DFT results

crystal	space group	system	experiment	method	result
delta-gallium(II) selenide	P63mc	-	volume = 24.41 Å³/atom (diffraction)	SevenNet-l3i5+D3(BJ) (machine-learned potential)	volume 24.6 Å³/atom
ScVB2 (scandium vanadium boride)	P21/m	(010) face, 4.6 Å film	-	PBE	work function 3.68 eV
Al3GaTe4 (aluminum gallium telluride)	-	two-dimensional crystal	-	LDA	ionization energy 5.03 eV
hafnium titanate (HfTiO4)	P2/c	(001) face, 7.7 Å film	-	HSE06	calculated smallest direct gap 3.848 eV